DFT results

KMgBi in P4/nmm / r2SCAN+rVV10 / shear modulus: 15 GPa / Young's modulus: 37 GPa
cubic AlV₂O₄ / r2SCAN / largest atomic moment: 1.77 μB / magnetisation: 0.00 T / size of the spin polarisation at Fermi level: 0.00 % / lead of parallel spins over the best other order: -219 meV per magnetic atom
palmierite-type Ba₃Nb₂O₈, atoms: as cut / G0W0@r2SCAN / theoretical band gap by G0W0: 6.71 eV
K₂PdS₂ in Immm, no. 71 / r2SCAN+rVV10 / volume: 24 Å³ per atom
D022 TaPd₃ in I4/mmm, no. 139 / LDA / volume: 15 Å³ per atom [experiment: volume 15.01 Å³/atom (diffraction)]
half-Heusler ZrRhSb / r2SCAN / binding energy of a hydrogen-like donor: 53.1 meV / orbital radius of a hydrogen-like donor: 6.22 Å / static permittivity that screens a point charge: 21.7
Y₄Pd₁₂P in Im3̄m, no. 229 / r2SCAN / formation energy: -0.9 eV per atom
SrErAgSe3 in Cmcm, interstitial H / the study of a defect (r2SCAN+rVV10, against HSE06's band edges) / defect's formation energy in mid-gap, under the growth that favours it: 2.03 eV / formation energy of interstitial H⁺ at the valence-band top: 0.95 eV
W₂CuAl₅(112) surface in P4/mmm, no. 123, slab: large / RPBE / adsorption energy of F by RPBE: -1.48 eV
Mn6ZnGaN2 in Fm-3m / r2SCAN / density: 6.73 g/cm³ / energy above competing phases: 1 meV/atom / cohesive energy: 3.71 eV/atom / states at Fermi level: 0.38 per eV per atom
Dy₂Au₃Ga₅(130) surface in Ibam, no. 72 / r2SCAN / surface energy: 1.1 J/m²
TlBiF₄ in P2₁/m, no. 11 / r2SCAN+rVV10 / density: 8.53 g/cm³ / energy above competing phases: -14 meV/atom / cohesive energy: 3.84 eV/atom
LaPd₂Ge in Pnma, no. 62 / r2SCAN / density: 8.86 g/cm³ / energy above competing phases: 3 meV/atom / cohesive energy: 4.92 eV/atom / states at Fermi level: 0.40 per eV per atom
LaRu2AsN in Cmcm / r2SCAN / volume: 16 Å³ per atom
Pr₃BiO₆(112̄0) surface in R3̄, no. 148 / r2SCAN / surface energy: 0.9 J/m²
LiAsO3 in C2/c / HSE06 / theoretical least direct gap: 5.43 eV
CdZn₂O₃ in Cc, no. 9 / r2SCAN+rVV10 / electrons' distance to the next band at their edge: 4.71 eV / holes' least distance to the next band, among the states near their edge: 0.00 eV / hole mass in the lightest direction: 1.31 mₑ / hole mass in the heaviest direction: 2.14 mₑ / distance from the holes' edge to the other spin's: 0.00 eV / holes' distance to the next band at their edge: 0.02 eV
Li2BaBi2 in I4/mmm / r2SCAN+rVV10 / mean surface energy of the equilibrium shape: 0.58 J/m² / share of the equilibrium shape on its main form of face: 48 % / flatness of the equilibrium shape: 1.21 / elongation of the equilibrium shape: 1 / sphericity of the equilibrium shape: 0.94 / formation energy of a 5 nm particle: -0.689 eV per atom
ScNiCu₂ in R3̄m, no. 166 / r2SCAN / bulk modulus: 140 GPa
ScCoSi₃(131) surface in Cmmm, no. 65 / r2SCAN (remark: on (131), with the saddle 0.39 eV below the gas) / barrier to splitting gaseous H2O in r2SCAN: 0.00 eV
La5Pb2Sn2 in Cmce / r2SCAN+rVV10 (remark: the magnetic order is undecided) / net magnetic moment: 0.1 μB per atom
AlGeSe3 in P-31m / HSE06 / theoretical least direct gap: 2.53 eV
indium monotelluride in P6₃/mmc, no. 194 / r2SCAN+rVV10 / formation energy: -0.4 eV per atom [experiment: InTe (I4/mcm): formation enthalpy -17.2 kcal/mol (298 K)]
Ag₂HgSnTeSe₃ in Cm, no. 8 / r2SCAN / density: 6.33 g/cm³ / energy above competing phases: 12 meV/atom / cohesive energy: 2.67 eV/atom / states at Fermi level: 0.01 per eV per atom